First-principles data

When GaAlAs2 (space group Pna21) (carriers: holes, level: amset, length: 16, thickness: 5, oxide: 1, gates: 2, supply: 0.7, off: -8) is calculated with r2SCAN, the pFET subthreshold swing is 68 mV per decade, the drain-induced barrier lowering (DIBL) of the p-channel transistor is 43 mV/V, the hole mobility μh in the channel direction is 262 cm²/(V s) and the polar optical phonon scattering rate of holes in the channel is 14.9 per ps.
We ran r2SCAN+U on the copper nickel oxide CuNiO2 (space group I41/amd) and found that its theoretical energy gap is 1.0 eV. When CuNiO2 (phase not stated) is measured, the band gap is 2.4 eV (sol-gel film, grain size 115 nm).
We ran r2SCAN on ordered BaW0.5Mo0.5O4 (space group I-4) and found that its G is 26 GPa and its Young's modulus is 68 GPa.
When Ga1 Mn2 O8 Rh1 Zn2 (space group P43212) is calculated with r2SCAN, the magnetic moment is 0.0 μB/atom.
We ran r2SCAN on kesterite Cu2ZnSiS4 and found that its atomic volume is 18 A^3/atom. In the lab, Cu2ZnSiS4 (Pmn21) shows a volume of 18.26 Å³/atom (296 K, diffraction).
When PtCd3 (space group Pm-3m) is calculated with r2SCAN, the G is 29 GPa and the Young's modulus is 79 GPa.
We ran r2SCAN on B8 C4 Nb3 Ti5 (space group R3m) (spin polarisation off) and found that its theoretical energy gap is 0.0 eV.
When the rubidium lithium scandium oxide RbLi2Sc3O6 (space group P2/m) is calculated with G0W0 from r2SCAN, the theoretical QP gap at the G0W0 level is 6.07 eV.
When the tin vanadium oxide SnV2O4 (space group P1) is calculated with r2SCAN, the maximum atomic magnetic moment μ_max is 1.50 μ_B, the magnetization is 0.00 T and the energy gain of the FM state over the most stable alternative spin configuration is -34 meV per magnetic atom.
We ran r2SCAN on the (0001) facet of intermetallic LaNi2Zn3 (space group P6/mmm) (spin polarisation off) and found that its surface energy σ is 1.3 J/m2.
We ran r2SCAN on Mn12 P23 S1 (space group P1) and found that its theoretical energy gap is 0.0 eV.
When Hf5Sn7O24 (space group Pmmm) is calculated with G0W0 from r2SCAN, before the exciton, the one-shot GW bandgap before subtracting the exciton binding energy is 4.40 eV.
We ran r2SCAN+U on MnF2 (space group Pbca) and found that its magnetic moment is 0.0 μB/atom.
We ran HSE06 on the neodymium tantalum oxide Nd3TaO7 (space group Cmcm) (remark: 4f levels left out) and found that its theoretical minimum direct band gap is 5.07 eV.
When the (01-1) surface of LiCrF6 (space group P-1) is calculated with r2SCAN+U+rVV10, the surface energy σ is 0.2 J/m2.
When the sodium tantalum selenide NaTaSe2 (space group P-6m2) is calculated with r2SCAN+rVV10, the atomic volume is 20 A^3/atom.